With MACE-MPA-0 (machine-learned potential), we obtain for tetragonal Zr2Cu (No. 140) (remark: without LO-TO splitting) a highest zone-center phonon frequency of 184 cm⁻¹.
Calculations on tetragonal Al2AsSb (No. 115) with PBE+D3 (remark: without LO-TO splitting) yield a highest zone-center phonon frequency of 357 cm⁻¹.
With LDA, we obtain for rhombohedral ZnGeN2 (No. 160) (remark: without LO-TO splitting) a highest zone-center phonon frequency of 783 cm⁻¹. In experiments on ZnGeN2 (Pna21), the highest zone-centre phonon is 785.9 cm⁻¹ (single crystal, polarized micro-Raman).
With PBE, we obtain for rocksalt TaC (-3% biaxial strain in the (001) plane) (remark: without LO-TO splitting) a highest zone-center phonon frequency of 641 cm⁻¹.
With r2SCAN, we obtain for ferroelectric LiTaO3 (+1.5% uniaxial strain along [11-20]) (remark: without LO-TO splitting) a highest zone-center phonon frequency of 915 cm⁻¹.
Calculations on MgZnO2 (P-4m2) (+1.2% biaxial strain in the (100) plane) with PET-MAD-S 1.6+D3(BJ) (machine-learned potential) (remark: without LO-TO splitting) yield a highest zone-center phonon frequency of 541 cm⁻¹.
Calculations on rhombohedral AgBiAsI (No. 160) with r2SCAN+D4 (remark: without LO-TO splitting) yield a highest zone-center phonon frequency of 183 cm⁻¹.
Calculations on monoclinic SnC3O8 (No. 12) with PBE (remark: without LO-TO splitting) yield a highest zone-center phonon frequency of 1030 cm⁻¹.
With PET-OMat-S (machine-learned potential), we obtain for hexagonal RhCo (No. 187) (remark: without LO-TO splitting) a highest zone-center phonon frequency of 256 cm⁻¹.
With PET-MAD-S 1.6 (machine-learned potential), we obtain for Ta2NbWSe8 (P2/m) (remark: without LO-TO splitting) a highest zone-center phonon frequency of 271 cm⁻¹.
Calculations on cubic RbHgBr3 (No. 221) with PBE (remark: without LO-TO splitting) yield a highest zone-center phonon frequency of 134 cm⁻¹.
Calculations on rhombohedral YAlO3 (No. 167) (+0.5% biaxial strain in the (0001) plane) with PET-MAD-S 1.6 (machine-learned potential) (remark: without LO-TO splitting) yield a highest zone-center phonon frequency of 765 cm⁻¹.